| Compound | Symmetry | Case | Theory | Result | experiment |
|---|---|---|---|---|---|
| Nb<sub>5</sub>C<sub>2</sub>N<sub>3</sub> | P-6m2, No. 187 | - | HISS | electronic DOS in a window of about ±0.2 eV centered on the Fermi energy 0.312 states/eV per atom | - |
| manganese(III) fluoride | Pm-3m, No. 221 | - | r²SCAN+SOC | electronic DOS in a window of about ±0.2 eV centered on the Fermi energy 0.132 states/eV per atom; highest spin moment of any atom 3.806 μ_B; magnitude of the largest atomic orbital magnetic moment 0.016 μ_B | MnF3 (monoclinic, C2/c): ordered moment = 4 μB (for Mn, neutron diffraction) |
| BaAuPb3 | I4mm | on the lattice of BaAuIn3 | HSE06 | electronic DOS in a window of about ±0.2 eV centered on the Fermi energy 0.439 states/eV per atom | - |
| Ba2Y2LiAg3 | I4mm | - | LAK | electronic DOS in a window of about ±0.2 eV centered on the Fermi energy 0.877 states/eV per atom | - |
| MgRh<sub>5</sub> | R32, No. 155 | under biaxial strain of +1.2% in the (0001) plane | r2SCAN | electronic DOS in a window of about ±0.2 eV centered on the Fermi energy 1.397 states/eV per atom; strain energy E<sub>s</sub> 4.858 meV per atom; ⟨σ<sub>∥</sub>⟩ (tension positive) 4.382 GPa | - |
| Sb<sub>3</sub>AlAs<sub>4</sub> | P3m1, No. 156 | in the In<sub>3</sub>AlAs<sub>4</sub> lattice | AM05+SOC | electronic DOS in a window of about ±0.2 eV centered on the Fermi energy 0.497 states/eV per atom | - |
| ZrZn<sub>2</sub> | P6<sub>3</sub>/mmc, No. 194 | - | PBEsol | electronic DOS in a window of about ±0.2 eV centered on the Fermi energy 0.324 states/eV per atom; unscreened plasma energy averaged over polarisation directions 3.132 eV; free-carrier plasma energy in the ab plane 3.233 eV; Drude plasma energy ħω_p along the c axis 2.922 eV; directionally averaged resistivity–mean free path product 23.18 10⁻¹⁶ Ω m²; in-plane ρλ product 21.04 10⁻¹⁶ Ω m² | - |
| GeSSe | P2<sub>1</sub>/m, No. 11 | - | LDA (VWN) | electronic DOS in a window of about ±0.2 eV centered on the Fermi energy 0.134 states/eV per atom | - |
| Zr<sub>2</sub>N | I4<sub>1</sub>/amd, No. 141 | - | MS2 | electronic DOS in a window of about ±0.2 eV centered on the Fermi energy 0.400 states/eV per atom | - |
| ZrAuZn<sub>2</sub> | Fm-3m, No. 225 | in the TiAuZn<sub>2</sub> lattice | PBEsol | electronic DOS in a window of about ±0.2 eV centered on the Fermi energy 0.473 states/eV per atom; ⟨v<sub>F</sub>⟩ 4.579 10⁵ m/s; unscreened plasma energy averaged over polarisation directions 4.670 eV; directionally averaged resistivity–mean free path product 12.08 10⁻¹⁶ Ω m² | - |
| Ti<sub>2</sub>MoCu | Fm-3m, No. 225 | - | PBEsol | electronic DOS in a window of about ±0.2 eV centered on the Fermi energy 0.787 states/eV per atom; ⟨v<sub>F</sub>⟩ 3.672 10⁵ m/s; VRH shear modulus G 66.93 GPa; E<sub>Hill</sub> 177.5 GPa; stiffness matrix element C11 240.4 GPa; stiffness matrix element C12 134.9 GPa | - |
| Ti<sub>3</sub>S<sub>2</sub>Se<sub>4</sub> | P3m1, No. 156 | under biaxial strain of -1% in the (0001) plane | r2SCAN | electronic DOS in a window of about ±0.2 eV centered on the Fermi energy 0.218 states/eV per atom | - |
| MoAl<sub>7</sub> | P2/m, No. 10 | - | TPSS | electronic DOS in a window of about ±0.2 eV centered on the Fermi energy 0.505 states/eV per atom | - |
| RhPt<sub>2</sub>Al<sub>4</sub> | R-3m, No. 166 | - | r²SCAN+SOC | electronic DOS in a window of about ±0.2 eV centered on the Fermi energy 0.133 states/eV per atom | - |
| W<sub>4</sub>Cu | I4/mmm, No. 139 | - | r2SCAN | electronic DOS in a window of about ±0.2 eV centered on the Fermi energy 0.810 states/eV per atom; unscreened plasma energy averaged over polarisation directions 3.652 eV; free-carrier plasma energy in the ab plane 3.544 eV; Drude plasma energy ħω_p along the c axis 3.858 eV; directionally averaged resistivity–mean free path product 12.71 10⁻¹⁶ Ω m²; in-plane ρλ product 11.81 10⁻¹⁶ Ω m² | - |
| ZrVAu | P4/nmm | at 2.5 GPa | MS2 | electronic DOS in a window of about ±0.2 eV centered on the Fermi energy 0.994 states/eV per atom | - |
| HgGaBr | P3m1, No. 156 | in the HgGaCl lattice | vdW-DF-cx | electronic DOS in a window of about ±0.2 eV centered on the Fermi energy 0.074 states/eV per atom | - |
| FeAl | Imma | +2% biaxial strain in the (001) plane | r2SCAN | electronic DOS in a window of about ±0.2 eV centered on the Fermi energy 0.535 states/eV per atom; ⟨v<sub>F</sub>⟩ 4.090 10⁵ m/s; spin polarisation near the Fermi level -52.46 %; highest spin moment of any atom 2.481 μ_B; strain energy E<sub>s</sub> 8.732 meV per atom; ⟨σ<sub>∥</sub>⟩ (tension positive) 5.316 GPa | unstrained FeAl (Pm-3m): ordered moment = 0 μB (for Fe) |
| β-molybdenum monoboride | - | - | rev-vdW-DF2 | electronic DOS in a window of about ±0.2 eV centered on the Fermi energy 0.456 states/eV per atom; ⟨v<sub>F</sub>⟩ 5.791 10⁵ m/s | - |
| Zr<sub>4</sub>CoPd | P4/mmm, No. 123 | - | HSE06 | electronic DOS in a window of about ±0.2 eV centered on the Fermi energy 0.556 states/eV per atom; spin polarisation near the Fermi level -3.53 %; highest spin moment of any atom 1.798 μ_B | - |
| TaWTi<sub>2</sub>C<sub>4</sub> | R3m, No. 160 | - | r2SCAN | electronic DOS in a window of about ±0.2 eV centered on the Fermi energy 0.328 states/eV per atom | - |
| NbCoGa<sub>2</sub> | P4/mmm, No. 123 | - | r²SCAN+rVV10 | electronic DOS in a window of about ±0.2 eV centered on the Fermi energy 0.394 states/eV per atom; ⟨v<sub>F</sub>⟩ 5.067 10⁵ m/s; spin polarisation near the Fermi level -2.50 %; highest spin moment of any atom 0.806 μ_B | - |
| Mg<sub>4</sub>LaCd | P4/mmm, No. 123 | - | r2SCAN | electronic DOS in a window of about ±0.2 eV centered on the Fermi energy 0.451 states/eV per atom | - |
| Y<sub>3</sub>Mg<sub>2</sub>In | P4/mmm, No. 123 | - | PBEsol | electronic DOS in a window of about ±0.2 eV centered on the Fermi energy 1.044 states/eV per atom; VRH shear modulus G 27.53 GPa; E<sub>Hill</sub> 69.92 GPa; stiffness matrix element C11 65.56 GPa; stiffness matrix element C12 42.19 GPa; stiffness matrix element C13 43.92 GPa | - |
| NbTi<sub>3</sub>C<sub>2</sub>N<sub>2</sub> | I4/mmm, No. 139 | - | HSE06 | electronic DOS in a window of about ±0.2 eV centered on the Fermi energy 0.269 states/eV per atom | - |
| V<sub>5</sub>Mg | Cmmm, No. 65 | in the V<sub>5</sub>Al lattice | r²SCAN+D3(BJ)-ATM | electronic DOS in a window of about ±0.2 eV centered on the Fermi energy 1.008 states/eV per atom | - |
| NbO-type tungsten mononitride | - | under biaxial strain of -1% in the (001) plane | r2SCAN | electronic DOS in a window of about ±0.2 eV centered on the Fermi energy 0.253 states/eV per atom; unscreened plasma energy averaged over polarisation directions 5.612 eV; free-carrier plasma energy in the ab plane 5.620 eV; Drude plasma energy ħω_p along the c axis 5.597 eV; directionally averaged resistivity–mean free path product 11.61 10⁻¹⁶ Ω m²; in-plane ρλ product 11.54 10⁻¹⁶ Ω m² | - |
| Hf<sub>3</sub>ZrC<sub>2</sub>N<sub>2</sub> | Cmmm, No. 65 | - | r2SCAN | electronic DOS in a window of about ±0.2 eV centered on the Fermi energy 0.221 states/eV per atom | - |
| WRuAl2 | Amm2 | on the lattice of WRuIr2 | PBEsol | electronic DOS in a window of about ±0.2 eV centered on the Fermi energy 0.731 states/eV per atom | - |
| CoNiB<sub>2</sub> | Pmn2<sub>1</sub>, No. 31 | - | HSE06 | electronic DOS in a window of about ±0.2 eV centered on the Fermi energy 0.216 states/eV per atom | - |
| PtAgCu<sub>2</sub> | Cmmm, No. 65 | - | LDA+SOC | electronic DOS in a window of about ±0.2 eV centered on the Fermi energy 0.326 states/eV per atom | - |
| TaSc2Ru3 | P4/mmm | on the lattice of TaTi2Ru3 | SCAN | electronic DOS in a window of about ±0.2 eV centered on the Fermi energy 0.262 states/eV per atom | - |